## ZnSnP2 (space group P-4m2), +2% biaxial strain in the (001) plane
hybrid DFT (HSE06) results
theoretical E$_g$^dir: 1.201 eV
observed: unstrained ZnSnP2 (I-42d): band gap 1.45 eV (298 K)

## SrCaIn4O8 (space group F-43m)
MGGAC results
theoretical E$_g$^dir: 2.803 eV

## Pb$_3$SnS$_3$Se (space group R3m)
DFT (LDA) results
remark: without LO-TO splitting
top zone-centre optical mode: 233 cm^-1

## calcium mercury zinc telluride (CaHgZn$_2$Te$_4$) (space group I$\bar{4}$)
PET-OMat-S (machine-learned potential) results
volume: 34.8 A^3/atom

## gadolinium tin carbide (GdSnC) (space group P4/nmm)
hybrid DFT (HSE06) results
remark: doubtful: it relaxed to a cell whose proportions differ from the given one's by over 8%
net magnetization: 2.32 μB per atom

## NiGe (space group Pmmn)
r2SCAN+SOC results
volume: 12.9 A^3/atom
observed: NiGe (Pnma): volume 13.40 Å³/atom (diffraction)

## CuBC$_4$N$_4$ (space group P$\bar{4}$3m), -3% uniaxial strain along [001]
GW (G0W0 from LDA) results
theoretical band gap: 5.18 eV

## SnHfSi2O8 (space group P2/m)
DFT (PBEsol) results
lowest zone-center optical phonon frequency (negative if imaginary): 113.3 cm^-1
orientationally averaged electronic relative permittivity ε$_r$,∞: 4.196
isotropically averaged refractive index n(λ → ∞): 2.049